- Br2 I1 Sc1 (space group C2/m), (001) in-plane biaxial strain of -2.4%: PET-MAD-S 1.6+D3(BJ) (machine-learned potential) strain-induced change in total energy 6.192 meV/atom, average in-plane stress (tensile positive) -1.301 GPa
- O2 Sb1 Y2 (space group I4/mmm): BEEF-vdW mean atomic volume 20.1 Å³/atom
- ordered HgSe0.375Te0.625 (space group P3m1): WC (remark: doubtful: it includes the strain energy of another functional's geometry) ΔH_f -0.15 eV/atom
- Cu2 Mg1 S1 Se3 Si1 (space group Cm), (001) in-plane biaxial strain of +0.8%: PET-MAD-S 1.6 (machine-learned potential) mean atomic volume 21.2 Å³/atom
- Mg3YLu2Co2Au (space group Amm2): r2SCAN meta-GGA computed bandgap energy 0.00 eV
- Hg1 V1 (space group P21/m): DFT (PBEsol) volumetric mass density 12.14 g cm⁻³, ⟨d_NN⟩ 2.603 Å, length of lattice vector a 2.891 Å, cell parameter along the b axis 2.852 Å, length of lattice vector c 8.351 Å, angle β between the conventional lattice vectors a and c 90.88 °
- ε1-Cu3Ge (space group Pmmn): WC density of states within about 0.2 eV of the Fermi energy 0.276 states/eV per atom
- Cs2NaScCl6 double perovskite (space group Fm-3m), on the lattice of Cs2NaTbCl6: DFT (PBEsol) computed lowest direct band-gap energy E_dir 3.952 eV
- Al1 Co2 W1 (space group Fm-3m): DFT (PBEsol) ΔH_f -0.19 eV/atom
- CaTiF6 (space group Fm-3m): DFT (PBEsol) mean atomic volume 17.4 Å³/atom [experiment: CaTiF6 (R-3m): volume 16.99 Å³/atom (diffraction)]
- Ge5 Sn7 (space group Cm): GFN1-xTB (tight binding) (remark: doubtful: it relaxed to a cell whose proportions differ from the given one's by over 8%) lowest zone-center optical phonon frequency (negative if imaginary) -115.5 cm-1
- Mo3 Nb1 Se8 (space group P-6m2): rev-vdW-DF2 ΔH_f -0.72 eV/atom
- Ag1 B1 Cd1 Hg1 Se4 (space group I-4): HSE06 hybrid DFT length of lattice vector a 5.774 Å, length of lattice vector c 11.51 Å, volumetric mass density 6.467 g cm⁻³, ⟨d_NN⟩ 2.298 Å, shortest bond length from Cd to its first coordination sphere 2.654 Å, maximum distance from Cd to its first-shell neighbors 2.654 Å
- Ag1 Mn1 S4 Ti1 (space group Imma): r2SCAN+rVV10 (remark: doubtful: it includes the strain energy of another functional's geometry) ΔH_f -1.08 eV/atom
- Ir1 Si1 (space group P21/c), (001) in-plane biaxial strain of -2.4%: r2SCAN meta-GGA density of states within about 0.2 eV of the Fermi energy 0.119 states/eV per atom, strain-induced change in total energy 20.47 meV/atom, average in-plane stress (tensile positive) -9.969 GPa
- vacancy-ordered double perovskite Rb2SeBr6: HSE06 hybrid DFT mean atomic volume 34.5 Å³/atom
- Al1 Cu1 Ir1 Nb1 (space group P4/nmm): PBEsol+DMFT maximum long-time d-shell magnetic moment in the paramagnetic phase 0.119 μB, instantaneous d-shell moment (maximum over sites) 1.732 μB, m*/m_band 1.061
- Gd1 Ge1 Pd1 (space group P-62m): LDA+U density of states within about 0.2 eV of the Fermi energy 0.306 states/eV per atom, spin polarisation in the vicinity of the Fermi level 7.14 %, maximum local spin moment 6.922 μB
- Ce2 Hf1 N2 S2 (space group I4/mmm): MACE-MPA-0 (machine-learned potential) lowest zone-center optical phonon frequency (negative if imaginary) 63.91 cm-1
- Au1 Te2 Y1 (space group P-3m1): AM05 (remark: doubtful: the cell is unstable against strain in DFT) single-crystal elastic constant C44 19.67 GPa, Hill-averaged Poisson ratio 0.381, speed of sound (longitudinal, polycrystalline) 3.371 km s⁻¹, S-wave velocity of the polycrystalline material 1.479 km s⁻¹, θ_D^el 165.5 K
- Cd2 Fe3 Tl1 (space group P4/mmm): r2SCAN meta-GGA computed bandgap energy 0.00 eV
- Se4 V1 Zn2 (space group I-4): HSE06 hybrid DFT magnetic moment per atom 0.14 μ_B/atom
- HfMn2As2 (space group I4/mmm): r2SCAN meta-GGA length of lattice vector a 3.993 Å, length of lattice vector c 9.252 Å, volumetric mass density 9.867 g cm⁻³, ⟨d_NN⟩ 2.430 Å, shortest bond length from Hf to its first coordination sphere 3.055 Å, maximum distance from Hf to its first-shell neighbors 3.400 Å
- 3R-MoS2 (space group R3m), +3% shear strain between [1-100] and [0001]: r2SCAN+D3(BJ) (remark: doubtful) average electron effective mass 0.67 m_e [experiment: MoS2 (P63/mmc): electron mass 0.85 m_e (approximate, electron-doped surface layer, density of order 1e13 cm-2, ARPES)]